Simulation summary

LDA predicts that rock-salt NaF (Fm-3m) has a theoretical band-gap energy of 5.96 eV. Measurements on it find a band gap of 11.5 eV.
HSE06@PBE gives a sheet of HgGeCl6 a theoretical band-gap energy of 3.78 eV.